Within SevenNet-l3i5+D3(BJ) (machine-learned potential), ordered AlSe0.75S0.25 in P3m1, #156 (remark: without LO-TO splitting) is found to have a top zone-centre optical mode of 535 cm-1.

akimotoite (MgSiO3) (+3% biaxial (0001) strain at constant perpendicular cell length) was studied in rigid-ion Morse (force field) (remark: without LO-TO splitting), where its top zone-centre optical mode equals 879 cm-1. Experiment gives unstrained MgSiO3 (R-3) a highest zone-centre phonon of 802 cm⁻¹ (powder, 293 K, Raman spectroscopy).

Within DFT-PBE, fluorite-type PtAl2 (remark: without LO-TO splitting) is found to have a top zone-centre optical mode of 286 cm-1.

Within PET-MAD-S 1.6+D3(BJ) (machine-learned potential), Ca4CI4 in I4/mmm, #139 (remark: without LO-TO splitting) is found to have a top zone-centre optical mode of 360 cm-1.

Within DFT-PBEsol, ordered AlP0.25Sb0.75 in Pmm2, #25 (+2% biaxial (001) strain at constant perpendicular cell length) (remark: without LO-TO splitting) is found to have a top zone-centre optical mode of 374 cm-1.

GaAlSb2 in Cm was studied in PET-MAD-S 1.6 (machine-learned potential) (remark: without LO-TO splitting), where its top zone-centre optical mode equals 323 cm-1.

CaGa2As2 in R-3m, #166 (+2% uniaxial deformation along [11-20]) was studied in DFT-PBE (remark: without LO-TO splitting), where its top zone-centre optical mode equals 262 cm-1.

Within DFT-PBEsol, Al2InN3 in I4/mmm, #139 (remark: without LO-TO splitting) is found to have a top zone-centre optical mode of 717 cm-1.

ordered GeS0.5Se1.5 in C2, #5 (+1.6% uniaxial deformation along [001]) was studied in PET-MAD-S 1.6 (machine-learned potential) (remark: without LO-TO splitting), where its top zone-centre optical mode equals 356 cm-1.

Within MACE-MPA-0 (machine-learned potential), CuGaOS in P3m1 (remark: without LO-TO splitting) is found to have a top zone-centre optical mode of 376 cm-1.

Within MACE-MPA-0 (machine-learned potential), LaYCr2O6 in R3, #146 (remark: without LO-TO splitting) is found to have a top zone-centre optical mode of 687 cm-1.

rutile SnO2 ((001) plane strained biaxially by -1.5%) was studied in rigid-ion Morse (force field) (remark: without LO-TO splitting), where its top zone-centre optical mode equals 893 cm-1. Measurements on unstrained SnO2 (rutile, P42/mnm) find a highest zone-centre phonon of 782 cm⁻¹ (single crystal, B2g, Raman active).